Simulation summary

crystal & symmetry & system & theory & remark & theoretical band gap [eV] & expt. \\
\hline
HfRe2S3Se2Te & Cm & -0.8% (001) biaxial strain & PBE0 & doubtful: the step to a band edge, which was taken from another method's bands, may not hold here & 1.59 & - \\
Bi3SbV4O16 & P2 & -0.8% (100) biaxial strain & DFT (PBEsol) & - & 1.89 & - \\
tetragonal rutile vanadium dioxide & - & strained +0.75% in shear between [110] and [001] & vdW-DF & - & 0.00 & unstrained VO2 (monoclinic, P21/c): band gap 0.7 eV (low-temperature semiconducting phase) \\
Ag2Hg2TiS4 & I-42m & - & HSE06 hybrid DFT & doubtful: it relaxed to a cell whose proportions differ from the given one's by over 8% & 0.00 & - \\
ordered SnSe0.25S0.75 & Pm & -1.2% (010) biaxial strain & N12 & - & 0.51 & SnSe0.25S0.75 (alloy, orthorhombic, Pnma): smallest direct gap 1.2 eV (film, UV-Vis transmission) \\
Fe3Al & Fm-3m & +0.75% uniaxial strain along [110] & MS-B86bl & - & 0.00 & unstrained Fe3Al (Fm-3m): band gap 0 eV (metallic, no gap) \\
Na4TeO5 & I4 & -0.5% (110) biaxial strain & DFT-LDA & - & 1.75 & - \\
In3As2Sb & P-3m1 & - & r2SCAN meta-GGA & - & 0.00 & - \\
MnFe4Pt3Co4 & Pmmm & - & r2SCAN meta-GGA & - & 0.00 & - \\
SrRhAg2F8 & I-4m2 & at 6 gigapascals & r2SCAN meta-GGA & - & 0.00 & - \\
Ti2SnSi3C6 & P1 & - & HSE06 hybrid DFT & doubtful: this method may have relaxed the cell to another structure than the given one & 0.70 & - \\
ZrCoSi3 & Cmmm & - & DFT (PBEsol) & - & 0.00 & - \\
V2InO6 & C2/m & - & PBEsol+SOC & - & 0.00 & - \\
ReMo3SSe7 & Pm & - & rev-vdW-DF2 & - & 0.00 & - \\
La2NiCu & Amm2 & strained +2.25% in shear between [100] and [001] & WC & - & 0.00 & - \\
Cd5SSeTe3 & R3m & - & r2SCAN meta-GGA & - & 0.58 & - \\
NbF5 & P4/n & at 1.5 GPa & HSE06+D3 & - & 7.13 & - \\
chalcopyrite silver aluminum sulfide & - & -2% (100) biaxial strain & B1WC & - & 3.03 & unstrained AgAlS2 (chalcopyrite, I-42d): band gap 3.13 eV \\
NaSnF2Cl & P21/m & - & HSE06 hybrid DFT & - & 4.64 & - \\
C8H6F3NO & P-1 & - & GW (G₀W₀@HSE06) & - & 6.53 & - \\
ordered BaZn0.5Cd0.5 & Imm2 & - & DFT (PBEsol) & - & 0.00 & - \\
C2H8N4O3 & P21/c & at 0.5 gigapascals & HSE06+D3(BJ) & - & 6.98 & - \\
LiAgCrO4 & I-4 & ε_[001] = +1.2%, uniaxial & HSE06 hybrid DFT & - & 3.23 & - \\
C16H28N2S2Zn & C2 & - & HSE06+D3 & - & 3.13 & - \\